compound, symmetry, functional, result, measured
ScMgSbTe, P3m1, r2SCAN+rVV10, average volume per atom 26.0 Å³/atom, -
tetragonal Co2KAs2, No. 139, r2SCAN+rVV10, average volume per atom 18.7 Å³/atom, -
AlB2-type YbB2, -, "the Hubbard-I limit (on PBEsol, with multiplets scaled to measurement)", f-ion valence in the Hubbard-I approximation 3; Hubbard-I charge-transfer energy Δ_CT (filled bands → f shell) 1.6 eV, -
tetragonal CoLuC2, No. 129, r²SCAN, computed energy gap 0.00 eV, "CoLuC2 (Amm2): band gap = 0 eV (a metal, no gap)"
hexagonal TiLiB4, No. 191, r²SCAN, net magnetization 0.00 μB/atom, -
cotunnite-type SnCl2, Pnma, r2SCAN+rVV10, average volume per atom 26.2 Å³/atom, volume = 26.49 Å³/atom (diffraction)
CaMg2Sb2, P-3m1, r²SCAN, conduction-band effective mass 0.33 m_e, -
monoclinic In2Se3, No. 5, HSE06 with spin-orbit coupling, uniaxial spin fraction at the CB edge (HSE06) 63 %; HSE06 spin splitting at the conduction band minimum 1 meV; bandgap calculated using HSE06 with SOC 1.08 eV; HSE06 spin splitting at the valence band maximum 8 meV; Rashba parameter at the conduction band minimum (HSE06) 0.15 eV Å; HSE06-calculated overall uniaxial share of spin polarisation at the conduction band edge 51 %, In2Se3 (α): band gap = 1.2 eV
tetragonal ordered Rb0.5K0.5TaO3, No. 123, "at 0 K, r2SCAN", maximum clamped Pockels coefficient r^S 81.47 pm/V; n³r^S in the optimum orientation 869.4 pm/V; maximum ratio of clamped n³r to the dielectric constant in the field direction 8.87 pm/V, -
CdSiO3, R-3, r²SCAN, average volume per atom 10.3 Å³/atom, "CdSiO3 (P21/c): volume = 12.62 Å³/atom (293 K, diffraction)"
D022 Al3V, -, r²SCAN, calculated density 3.79 g/cm³; ΔE vs. competing phases -108 meV per atom; energy of cohesion 4.20 eV per atom; total density of states (TDOS) at E_F 0.17 per eV per atom, -
Y3Rh7Si2, R-3m, r2SCAN+rVV10, E_form -0.91 eV per atom, -
LiSr2CoH6, Fm-3m, r2SCAN+rVV10, maximum local moment m_max 1.50 μ_B; magnetization 0.00 T; ferromagnetic stabilization energy relative to the lowest competing magnetic order -49 meV per magnetic atom, -
monoclinic SnLaKSe4, No. 4, r²SCAN, net magnetization 0.00 μB/atom, -
orthorhombic BiBr3, No. 63, HSE06, computed E_g (direct) 2.01 eV, -
tetragonal GaCd2CuTe4, No. 121, the Wannier-Mott model (on r2SCAN's masses and permittivity), exciton radius in the hydrogenic Wannier-Mott model 87.5 Å; E_b (Wannier-Mott) 0.009 eV, -
hexagonal RbCl5, No. 194, r2SCAN+rVV10, lowest Γ-point optical vibrational wavenumber 21 cm⁻¹; max. Gamma-point phonon frequency (incl. LO/TO splitting) 474 cm⁻¹, -
Zn3V2O8, Cmce, r²SCAN, E_form -2.15 eV per atom, -
tetragonal HgB2Se4, No. 82, "r2SCAN, with polar phonons by Feynman's polaron", electron large-polaron effective mass 0.185 m_e; large-polaron mass m_pol (holes) 0.831 m_e, -
zircon-type ScPO4, -, "r2SCAN with independent particles and HSE06's gap, at 589 nm", RI at 589 nm 1.83, -
rhombohedral TlSc2C, No. 166, r²SCAN, E_form -0.64 eV per atom, -
PtGaSe, P21/c, HSE06, computed E_g (direct) 0.92 eV; calculated density 10.24 g/cm³, -
hexagonal OsSc6Te2, No. 189, "r2SCAN, from the Fermi surface", mean plasma energy ħω_p 1.72 eV, -
Cs3KI4, Pm-3m, r2SCAN+rVV10, calculated density 3.64 g/cm³; ΔE vs. competing phases 54 meV per atom; energy of cohesion 2.85 eV per atom, -